DFT results

[evGW0@r2SCAN] W2GaAlSc2O12 (No. 147): calculated band gap E_g = 4.14 eV
[DD-RSH-CAM] ScGaAlN3 (I4mm), at 8 GPa: calculated band gap E_g = 2.12 eV
[PBEsol] CuAu3 (No. 65): calculated band gap E_g = 0.00 eV; vs measured: CuAu3 (ordered L1_2, Pm-3m): band gap 0 eV (metallic, no gap)
[HSE06] copper germanium sulphide (No. 44) (remark: doubtful): calculated band gap E_g = 0.75 eV; vs measured: Cu2GeS3 (Cc): band gap 1.59 eV (exciton photoluminescence)
[TPSSh] In2Ag2SeS3 (No. 5): calculated band gap E_g = 1.14 eV
[HSE06] In4Cr (No. 229): calculated band gap E_g = 0.00 eV
[GW (G0W0 from r2SCAN)] MgLi2I4 (No. 12): calculated band gap E_g = 5.37 eV
[HSE06] KAgSe (P4/nmm): calculated band gap E_g = 1.37 eV
[SCAN] Ag2BaSiSe4 (No. 23): calculated band gap E_g = 0.67 eV; vs measured: Ag2BaSiSe4 (tetragonal, I-42m): band gap 1.83 eV
[PBEsol] Y2KF7 (No. 65), on the lattice of KSc2F7: calculated band gap E_g = 6.39 eV
[HSE06] ordered Ba0.75Ca0.25S (No. 65): calculated band gap E_g = 3.08 eV
[PBEsol] barium tin tetrafluoride (No. 123): calculated band gap E_g = 2.73 eV
[HSE06] copper zinc tin sulphide (No. 121): calculated band gap E_g = 1.26 eV
[HSE06] AlB2As3 (I-4m2): calculated band gap E_g = 1.37 eV
[HSE06] CSi11 (No. 115): calculated band gap E_g = 0.44 eV
[PBEsol] Sc4As3S (No. 65), +2% biaxial strain in the (001) plane: calculated band gap E_g = 0.00 eV
[HISS] MgCd5S4Se2 (Cm): calculated band gap E_g = 2.61 eV
[HSE12] PdFe3O (No. 221), on the lattice of Fe3PdN: calculated band gap E_g = 0.00 eV
[PBEsol] In2CdSiO6 (No. 146), +0.75% biaxial strain in the (0001) plane: calculated band gap E_g = 1.29 eV
[HSE12s] Cd2Mg2Ca (No. 139), on the lattice of CaMg2Zn2: calculated band gap E_g = 0.00 eV
[GW (G0W0 from PBEsol)] ferroelectric lithium metatantalate (No. 161), -1.6% biaxial strain in the (10-10) plane: calculated band gap E_g = 5.58 eV; vs measured: unstrained LiTaO3 (R3c): band gap 4.7 eV
[HSE06] CuNiIr (No. 156), on the lattice of CoNiCu: calculated band gap E_g = 0.00 eV
[HSE06] TiAgZn (P-6m2), on the lattice of HfAgZn: calculated band gap E_g = 0.00 eV
[HISS] rock-salt germanium(II) telluride: calculated band gap E_g = 0.78 eV; vs measured: GeTe (amorphous): optical gap 0.7 eV (298 K, Tauc gap)